Simulation summary

AcPuSn (I4/mmm) by DFT (PBE) -> volume 34 Å³/atom
Li2B11C3 (Cm) by r2SCAN meta-GGA (remark: the magnetic order is undecided) -> largest atomic moment 0.16 μB, magnetisation 0.07 T, size of the spin polarisation at Fermi level 20 %, lead of parallel spins over the best other order 5 meV per magnetic atom
Mg3SbN (Pm-3m) by DFT (PBE) -> shear modulus 60 GPa, Young's modulus 143 GPa
2H delafossite AuAlO2 by r2SCAN meta-GGA -> density 9.52 g/cm³, energy above competing phases 9 meV/atom
NaAgHgCl5 (Cc) by r2SCAN+rVV10 -> spin polarisation of a current along its best direction 0.0 %, largest altermagnetic splitting 0.00 eV, mean altermagnetic splitting 0.000 eV, lead of the best altermagnetic order over the best other -6.5 meV per magnetic atom
Cs2V2Br5F (Amm2) by r2SCAN+U -> density 4.18 g/cm³, energy above competing phases 33 meV/atom
Ba3ZnO4 (R-3c) by r2SCAN meta-GGA -> volume 19 Å³/atom
CaBeGe (P4/nmm) by r2SCAN meta-GGA -> energy of formation -0.4 eV/atom
Cs2BiCl5 (C2/m) by r2SCAN meta-GGA -> net moment 0.0 μB/atom
TmPd3In2 (P-3m1) by DFT (PBE) -> volume 19 Å³/atom
alpha-LiNH2 (I-4) by HSE06 hybrid DFT -> energy of formation -0.5 eV/atom; vs observed: formation enthalpy -179.5 kJ/mol (powder, 298.15 K, National Bureau of Standards selected thermochemical value)
Rb2NaLuBr6 (I4/m) by HSE06 hybrid DFT -> calculated least direct gap 5.69 eV